Task: estimate the r²SCAN result for ReW5KAsTe7 [#1].
Answer: ρ 9.03 g cm⁻³, signed distance to the hull of all other phases (positive above) 89 meV atom⁻¹, cohesive energy (E_coh) 4.64 eV atom⁻¹ and DOS(E_F) 0.38 per eV per atom

Task: estimate the r²SCAN result for CaSn [Cmcm].
Answer: mean atomic volume 30.3 Å^3/atom

Task: estimate the GGA-PBEsol result for calcium niobium oxide (CaNb2O4) [#35].
Answer: bulk modulus B_0 166 GPa

Q: What does r²SCAN+U+rVV10 give for B-V2O5 [C2/c]?
A: The net magnetization is 0.00 Bohr magnetons per atom.

Task: estimate the r²SCAN result for magnesium hafnium oxide (Mg2Hf5O12) [#1].
Answer: net magnetization 0.00 Bohr magnetons per atom

Q: What does r²SCAN give for NdYB2N4 [C2]?
A: The ρ is 5.51 g cm⁻³ and the signed distance to the hull of all other phases (positive above) is 18 meV atom⁻¹.

Task: estimate the r²SCAN result for a (112)-oriented surface of scandium gallium oxide (ScGaO3) [#62].
Answer: surface formation energy 1.39 J/m^2

Task: estimate the r²SCAN result for Cr4Gd4SiO20 [#141].
Answer: E_form -2.70 eV atom⁻¹

Q: What does r²SCAN give for V [Pm-3m] (no spin)?
A: The mean atomic volume is 13.4 Å^3/atom.
In experiments on V (Im-3m), the volume is 13.88 Å³/atom (diffraction).

Q: What does the study of doping limits (r²SCAN+rVV10, against HSE06's band edges) give for lanthanum bismuth indium sulfide (LaBiIn2S6) [#31]?
A: The n-type dopability limit below the conduction-band minimum (CBM) is 0.25 eV.

Task: estimate the r²SCAN result for interstitial hydrogen (H_i) in Sc-Mg compound ScMg2 [#129].
Answer: H–host binding energy for a single guest atom 1.07 eV, relaxation volume of one H interstitial 1.8 Å3 and ΔM_tot of the cell on adding one H atom -0.79 μ_B

Q: What does r²SCAN+rVV10 give for Li2Ru4Ga3 [I4/mmm]?
A: The bulk modulus B_0 is 83 GPa.

Task: estimate the r²SCAN result for Gd6CmO12 [#148].
Answer: shear modulus G 63 GPa and elastic modulus 164 GPa

Q: What does r²SCAN give for a (110)-oriented surface of Sc-Ag-Zn compound Sc3Ag2Zn2 [#139]?
A: The WF is 4.03 eV.

Task: estimate the G0W0 with spin-orbit coupling result for MoO3 (molybdenum trioxide) [#189].
Answer: computed band gap 3.43 eV
In experiments on MoO3 (α), the band gap is 3.0 eV (approximate, reported values vary from 2.7 to 3.2 eV).

Q: What does r²SCAN give for Ti5N6 [Cmcm]?
A: The bulk modulus B_0 is 263 GPa.

Q: What does HSEsol give for barium bismuth oxide (Ba2Bi2O5) [#55]?
A: The mean atomic volume is 17.5 Å^3/atom.

Task: estimate the r²SCAN+rVV10 result for hafnium telluride (HfTe) [#109].
Answer: E_form -0.78 eV atom⁻¹

Q: What does B3LYP give for TiAlBi5Si5O21 [#1]?
A: The mean atomic volume is 13.8 Å^3/atom.

Task: estimate the r²SCAN result for the HfCuRbSeS2(010) surface [#63].
Answer: ionization energy 1.35 eV

Q: What does r²SCAN give for a neutral yttrium monovacancy (V_Y) in europium yttrium rhodium boride (EuYRh6B4) [#47] (Y-rich chemical potentials)?
A: The formation energy is 2.55 eV.

Q: What does r²SCAN give for monoclinic bismuth titanate?
A: The E_form is -2.29 eV atom⁻¹.

Task: estimate the r²SCAN result for manganese aluminum silicide (MnAl2Si) [#194].
Answer: shear modulus G 85 GPa and elastic modulus 210 GPa

Q: What does r²SCAN give for the (01-12) surface of CaPbAlNbO6 [R3]?
A: The surface formation energy is 1.05 J/m^2.